Crystal; Space group; System; Method; Result; lab value
GaSe; -; sheet; r²SCAN; "a 3.767 angstrom; average nearest-neighbor distance 2.452 angstrom; out-of-plane distance between the outermost atoms 4.755 angstrom"; -
NaInSe2; R-3m; -; GGA-PBEsol; "a 3.972 angstrom; lattice parameter c 20.90 angstrom; ρ_calc 5.158 g/cm³; average nearest-neighbor distance 2.823 angstrom; minimum distance from Na to its nearest neighbors 3.007 angstrom; longest Na bond length in the first coordination shell 3.007 angstrom"; a = 3.972, c = 20.89 Å (powder, X-ray diffraction)
Ag5CuSn2; Pm; uniaxially strained by -3.6% along [001]; GGA-PBE; "a 5.227 angstrom; unit-cell parameter b 4.861 angstrom; lattice parameter c 5.812 angstrom; ρ_calc 9.450 g/cm³; average nearest-neighbor distance 2.873 angstrom; minimum distance from Ag to its nearest neighbors 2.856 angstrom"; -
CuGaSSe; Cc; -; GGA-PBEsol; "a 7.676 angstrom; unit-cell parameter b 7.677 angstrom; lattice parameter c 6.590 angstrom; ρ_calc 5.115 g/cm³; average nearest-neighbor distance 2.303 angstrom; conventional unit-cell parameter β 125.2 deg"; -
SrScFeO4; P212121; -; PBE+U; "a 5.956 angstrom; unit-cell parameter b 6.663 angstrom; lattice parameter c 10.38 angstrom"; -
211 MAX phase Nb2AlC; -; biaxial ε∥ = +1%, (11-20) plane; GGA-PBEsol; "a 3.108 angstrom; lattice parameter c 13.98 angstrom; ρ_calc 6.435 g/cm³; average nearest-neighbor distance 2.347 angstrom; minimum distance from Nb to its nearest neighbors 2.169 angstrom; longest Nb bond length in the first coordination shell 2.181 angstrom"; unstrained Nb2AlC (P63/mmc): a = 3.107, c = 13.888 Å (X-ray diffraction), density = 6.44 g/cm³ (ceramic)
Sr2TiPbO6; P4/mmm; P = 7.5 GPa; GGA-PBEsol; "a 5.641 angstrom; lattice parameter c 4.022 angstrom; ρ_calc 6.828 g/cm³; average nearest-neighbor distance 2.119 angstrom; minimum distance from Pb to its nearest neighbors 2.011 angstrom; longest Pb bond length in the first coordination shell 2.085 angstrom"; -
K2Sr8Si3S5; Fmm2; P = 1.5 GPa; r²SCAN; "a 12.05 angstrom; unit-cell parameter b 15.64 angstrom; lattice parameter c 10.89 angstrom; ρ_calc 3.313 g/cm³; average nearest-neighbor distance 2.829 angstrom; minimum distance from Sr to its nearest neighbors 2.732 angstrom"; -
Ga3PAs2; P3m1; P3m1 atomic arrangement with 17% mixed pairs; GGA-PBE; "a 3.993 angstrom; lattice parameter c 19.75 angstrom; ρ_calc 4.749 g/cm³; average nearest-neighbor distance 2.438 angstrom"; -
Pt3TeSSe4; -; sheet, +0.8% uniaxial strain along a shortest lattice vector; GGA-PBEsol; "a 3.740 angstrom; unit-cell parameter b 19.23 angstrom; average nearest-neighbor distance 2.477 angstrom; out-of-plane distance between the outermost atoms 2.919 angstrom; minimum distance from Pt to its nearest neighbors 2.392 angstrom; longest Pt bond length in the first coordination shell 2.636 angstrom"; -
Ca2ZnN2; I4/mmm; biaxial ε∥ = +2.4%, (001) plane; GGA-PBEsol; "a 3.635 angstrom; lattice parameter c 12.36 angstrom; ρ_calc 3.529 g/cm³; average nearest-neighbor distance 2.029 angstrom; minimum distance from Ca to its nearest neighbors 2.341 angstrom; longest Ca bond length in the first coordination shell 2.578 angstrom"; unstrained Ca2ZnN2 (I4/mmm): a = 3.583, c = 12.658 Å (diffraction)
Sc4YN5; I4/mmm; uniaxially strained by +0.5% along [001]; GGA-PBEsol; "a 3.229 angstrom; lattice parameter c 22.85 angstrom; ρ_calc 4.723 g/cm³; average nearest-neighbor distance 2.220 angstrom; minimum distance from N to its nearest neighbors 2.204 angstrom; longest N bond length in the first coordination shell 2.397 angstrom"; -